CoNiCu (Imm2) by r2SCAN -> net magnetic moment μ 0.85 μB per atom
MgGeO3 (P4mm) by PBE0@PBE -> calculated minimum vertical band gap 4.778 eV [experiment: MgGeO3 (Pbca): optical gap 5.68 eV (polycrystal, 295 K, diffuse reflectance)]
beta-BiF3, -4.5% biaxial strain in the (001) plane by PBE (remark: doubtful) -> hole eff. mass (directional harmonic avg.) 1.892 m0
Au (Im-3m) by TPSS -> average volume per atom 17.5 Å^3/atom [experiment: Au (Fm-3m): volume 16.88 Å³/atom (293 K, diffraction)]